crystal	space group	case	method	average volume per atom [Å³ per atom]	measured
Tm3N2	P-3m1	-	r2SCAN+D4	16.9	-
MgGeO3 ilmenite	-	-	r2SCAN	9.7	volume 9.67 Å³/atom (diffraction)
NdMgNi4H4	Pmn21	-	r2SCAN	10.0	-
Nb2O3	P6322	-	r2SCAN	12.1	-
SrFeTeO6	C2	-	r2SCAN+U	13.7	-
Y4HfN4	R-3m	-	r2SCAN	15.8	-
Ni3B	Pnma	-	PBEsol	9.1	volume 9.48 Å³/atom (293 K, diffraction)
Sr2Rh3Zn	R-3m	-	r2SCAN	19.1	-
BaGe2P2	P42mc	-	r2SCAN	25.1	volume 24.66 Å³/atom (diffraction)
Zr2V4H	Cm	no spin	r2SCAN	14.5	-
YTe2	C2/m	-	r2SCAN	33.8	-
Li7NbO6	R3	-	r2SCAN	9.1	-
Bi3SbTe6	P21/m	-	r2SCAN+rVV10	35.7	-
half-Heusler LaPtBi	F-43m	-	r2SCAN+rVV10	27.4	-
Gd11BiAl20O48	F222	-	r2SCAN	11.1	-
Sr2Ru2O7	Fd-3m	-	r2SCAN	12.9	-
Y4IrGa3	Pmm2	-	r2SCAN	23.2	-
Sc7In8HfSe16	C2/m	-	HSEsol	24.8	-
RbGeIO6	P312	-	HSE06	15.7	-
Ba2PtCu	R3m	-	r2SCAN+rVV10	35.9	-
Hf5Hg3	P4/mmm	-	r2SCAN	21.3	-
Sc3Hf2N4	C2/m	-	r2SCAN	12.8	-
cotunnite-type SnCl2	-	-	r2SCAN+rVV10	26.2	volume 26.49 Å³/atom (diffraction)
CeRuAl	Pnma	-	r2SCAN	19.4	-
HgIn4Te2Se	P2/m	-	r2SCAN+rVV10	27.6	-
LiRuSb	P4/nmm	-	r2SCAN	19.0	-
Pb2Sb2Te4S	P-3m1	-	HSE06+D3	29.6	-
La2Cu2In	P4/mbm	-	r2SCAN	24.3	volume 24.39 Å³/atom (diffraction)
FeB-type LaCu	-	-	r2SCAN	24.6	-
MgGeTeO6	P312	-	HSE06	10.8	-
Sc4MgRh	F-43m	-	r2SCAN	22.2	-
ThAlGe	Cmcm	-	r2SCAN	22.2	-